Within revPBE, a 2D sheet of platinum ditelluride (PtTe₂) (+4% biaxial strain in its plane) is found to have an ionization potential (IP) of 4.74 eV. Within LDA, AlScN₂ (P3m1, no. 156) (+3.6% uniaxial strain along [11-20]) is found to have a calculated bandgap energy of 3.03 eV. Within LDA, Na₂H₂OSe (Pm, no. 6) (at 4 GPa) is found to have a mean atomic volume of 12.7 Å³ per atom. Al₂InP₃ (P3m1, no. 156) was studied in HSE06, where its calculated bandgap energy equals 1.89 eV. Within SevenNet-0 (machine-learned potential), CuAl₅Ag (P6̄m2, no. 187) is found to have an isotropic shear modulus μ (Hill approximation) of 21.20 GPa, a VRH-averaged elastic modulus E of 58.88 GPa, an elastic constant C11 of 106.3 GPa, an elastic constant C12 of 69.96 GPa, an elastic constant C13 of 76.82 GPa and an elastic constant C33 of 148.4 GPa. AlCu₆Ge (Pmm2, no. 25) was studied in PET-OMAD-S (machine-learned potential), where its mean atomic volume equals 12.1 Å³ per atom. Within LAK, barium iron niobate (Ba₂FeNbO₆) (P4/mmm, no. 123) (-1.6% biaxial strain in the (110) plane) is found to have an average DOS within approximately ±0.2 eV of the Fermi level of 0.089 states/eV per atom, a degree of spin polarisation around E_F of -26.70 % and a maximum spin magnetic moment on a single atom of 4.087 μB. NiPtTi₂Si₄ (Pm, no. 6) was studied in r2SCAN, where its average DOS within approximately ±0.2 eV of the Fermi level equals 0.317 states/eV per atom. Within PBE, SnCdF₆ (R3̄, no. 148) (+4.5% biaxial strain in the (0001) plane) is found to have a min. optical phonon freq. at Γ (imag. as negative) of 50.69 cm-1, an average ε_∞ of 2.183, an orientationally averaged refractive index in the long-wavelength limit of 1.478 and a n_e − n_o of -0.003. SnCsIBr₂ (P4/mmm, no. 123) (+2% uniaxial strain along [110], other dimensions held) was studied in r2SCAN, where its E_strained − E_unstrained equals 1.682 meV atom⁻¹ and its uniaxial tensile stress (negative in compression) equals 0.671 GPa. Within PBEsol, rutile (titanium dioxide) (+1.8% shear strain between [110] and [001]) (remark: doubtful) is found to have an effective mass of electrons of 0.84 m_e. Experimentally, unstrained TiO2 (anatase, I41/amd) has an electron mass of 1 m_e (single crystal). Within PBE, Ga₃In₃P₅As (P3m1, no. 156) (+1.5% shear strain between [1-100] and [0001]) is found to have an average nearest-neighbor distance of 2.460 angstrom, a shortest In–neighbor distance in the first coordination shell of 2.530 angstrom and a maximum first-shell bond length around indium of 2.648 angstrom. lithium hexafluoromanganate(IV) (Li₂MnF₆) (P4₂/mnm, no. 136) (-2.4% biaxial strain in the (001) plane) was studied in RPBE, where its total magnetic moment per atom equals 0.33 μ_B/atom. yttria (Y₂O₃) (R3̄c, no. 167) was studied in PBE, where its mean atomic volume equals 14.8 Å³ per atom. Experiment gives Y2O3 (Ia-3) a volume of 15.07 Å³/atom (298 K, diffraction). InI₃O₉ (P6₃, no. 173) was studied in MACE-MPA-0 (machine-learned potential), where its mean atomic volume equals 16.9 Å³ per atom. When it is measured, the volume is 15.97 Å³/atom (293 K, diffraction). Within r2SCAN, ZnGeTe₂ (P4/mmm, no. 123) is found to have a mean atomic volume of 24.9 Å³ per atom. barium iodide (BaI₂) (P3̄m1, no. 164) was studied in PBE+D3(BJ) (remark: without LO-TO splitting), where its highest Γ-point phonon frequency equals 98 cm-1. Within PBEsol, Pd₆FeMn (P4/mmm, no. 123) is found to have an average DOS within approximately ±0.2 eV of the Fermi level of 0.760 states/eV per atom, a degree of spin polarisation around E_F of -10.75 % and a maximum spin magnetic moment on a single atom of 3.844 μB. Within PET-MAD-S 1.6 (machine-learned potential), Al₄NP₃ (R3m, no. 160) (on the lattice of Ga4NP3) is found to have an isotropic shear modulus μ (Hill approximation) of 50.58 GPa, a VRH-averaged elastic modulus E of 128.9 GPa, an elastic constant C11 of 155.5 GPa, an elastic constant C12 of 68.56 GPa, an elastic constant C13 of 47.93 GPa and an elastic constant C33 of 220.2 GPa. In₈Te₃Se₃S₂ (P3m1, no. 156) was studied in PBE+D3(BJ), where its mean atomic volume equals 30.8 Å³ per atom. Within PBE, NbWMo2Ge8 (Pmmm) (+2% uniaxial strain along [100]) is found to have a mean atomic volume of 16.0 Å³ per atom. Within GW (G0W0@PBE), rubidium hexafluorotitanate (Rb₂TiF₆) (P3̄m1, no. 164) is found to have a calculated direct gap E_g,dir of 8.846 eV. RuW7 (Im-3m) (+1.6% uniaxial strain along [111]) was studied in PBEsol, where its lattice parameter along the a axis equals 6.291 angstrom, its crystal density equals 18.52 g/cm3, its average nearest-neighbor distance equals 2.712 angstrom, its shortest W–neighbor distance in the first coordination shell equals 2.712 angstrom, its maximum first-shell bond length around tungsten equals 2.761 angstrom and its average strain perpendicular to the loading direction equals -0.460 %. Within RPBE, a 2D sheet of gallium selenide (GaSe) (on the lattice of GaS) is found to have a m_h* (harmonic average over directions) of 0.256 m_e.